DFT results

Task: estimate the PBE+D3(BJ) result for WMoP2Br2 in P-6m2.
Answer: atomic volume 17.6 Å³/atom

Q: What does PBEsol give for MnCo4Ni3 in P-4m2?
A: The net magnetization is 1.40 μ_B/atom.

Q: What does PET-OMat-S (machine-learned potential) give for WRuN in P4/nmm (+1.2% uniaxial strain along [100])?
A: The energy relative to the unstrained structure is 2.581 meV atom⁻¹ and the σ (uniaxial, tension positive) is 5.757 GPa.

Q: What does PET-OMat-S (machine-learned potential) give for MoTiN2 in R-3m?
A: The atomic volume is 9.8 Å³/atom.

Q: What does r2SCAN+SOC give for Pt2Pd2GeSi in Cm (remark: doubtful: it includes the strain energy of another functional's geometry)?
A: The enthalpy of formation is -0.55 eV per atom.

Q: What does PBE give for a two-dimensional (2D) nanosheet of cobalt chloride (+2% uniaxial strain along a shortest lattice vector)?
A: The largest single-site spin moment (m_max) is 2.468 Bohr magnetons, the energy relative to the unstrained structure is 0.766 meV atom⁻¹ and the uniaxial stress as force per unit width (positive for tension) is 0.558 N/m.

Task: estimate the PET-OMAD-S (machine-learned potential) result for AlZrCN in P4/mmm (-0.75% biaxial strain in the (001) plane).
Answer: lowest zone-center optical phonon frequency (negative if imaginary) 77.60 cm⁻¹

Q: What does PET-OMat-S (machine-learned potential) give for LaYIn2O6 in P3m1 (at 9 GPa)?
A: The atomic volume is 13.1 Å³/atom.

Task: estimate the CHGNet 0.3.0 (machine-learned potential) result for MnCoB4 in Pmm2 (+2.4% biaxial strain in the (001) plane, other dimensions held).
Answer: energy relative to the unstrained structure 12.10 meV atom⁻¹ and mean in-plane stress σ∥ (positive = tensile) 10.18 GPa

Task: estimate the PBE result for TiNbN2 in P4/mmm (-1% uniaxial strain along [110]).
Answer: a-axis length 3.057 angstrom, lattice constant c 4.341 angstrom, density 6.911 g/cm^3, average nearest-neighbor distance 2.149 angstrom, shortest Ti nearest-neighbour distance 2.149 angstrom and distance from Ti to its farthest first-shell neighbor 2.174 angstrom

Task: estimate the MACE-MPA-0 (machine-learned potential) result for Mg2CdZnS4 in P4mm.
Answer: lowest zone-center optical phonon frequency (negative if imaginary) -64.78 cm⁻¹

Task: estimate the r²SCAN result for PbSiCSe in R3m (at 2 GPa).
Answer: a-axis length 3.621 angstrom, lattice constant c 23.97 angstrom, density 5.973 g/cm^3, average nearest-neighbor distance 2.056 angstrom and mean distance d_avg of the 3 nearest atoms from the Se site 2.442 angstrom

Q: What does rev-vdW-DF2 give for MnBiTe3 in C2/m (+3% shear strain between [001] and [010])?
A: The theoretical band gap Eg is 0.00 eV.

Task: estimate the PET-OMat-S (machine-learned potential) result for CuRu3Al2 in P-3m1.
Answer: second-order elastic constant C44 76.39 GPa, Hill-averaged Poisson ratio 0.309, aggregate compressional wave velocity VP 6.071 km/s, speed of sound (shear waves, polycrystal) 3.193 km/s and ΘD (elastic) 448.3 K

Q: What does PBE0@PBE give for In3AlSb4 in Pmm2?
A: The theoretical band gap Eg is 1.32 eV.

Task: estimate the LDA result for TaNb3S8 in R3m (remark: doubtful).
Answer: DOS near EF (about ±0.4 eV) 0.653 states/eV per atom

Task: estimate the WC result for ferroelectric orthorhombic zirconia.
Answer: theoretical smallest direct gap 3.923 eV
When ZrO2 (monoclinic, P21/c) is measured, the smallest direct gap is 5.3 eV (electron energy loss spectroscopy).

Task: estimate the PBEsol result for TiNbCrN3 in P-3m1 (P-3m1 order with 33% unlike pairs).
Answer: atomic volume 9.4 Å³/atom

Q: What does r2SCAN+rVV10 give for PtWS2Te2 in P3m1?
A: The DOS near EF (about ±0.2 eV) is 0.490 states/eV per atom.

Q: What does r²SCAN give for barium dititanate in C2 (-3.6% biaxial strain in the (100) plane, other dimensions held)?
A: The orientationally averaged effective hole mass (harmonic average) is 2.198 m_0.

Q: What does WC give for InCuO in Cmme (at 15 GPa)?
A: The theoretical band gap Eg is 0.00 eV.

Task: estimate the r²SCAN result for La2LuAlO6 in C2/m.
Answer: average electron effective mass 1.06 m_0

Task: estimate the vdW-DF result for Hf3GeO8 in P-43m (+2% biaxial strain in the (111) plane) (remark: doubtful).
Answer: orientationally averaged effective hole mass (harmonic average) 2.012 m_0

Task: estimate the r²SCAN result for NbW3S8 in P-6m2 (-2% uniaxial strain along [0001]).
Answer: theoretical band gap Eg 0.00 eV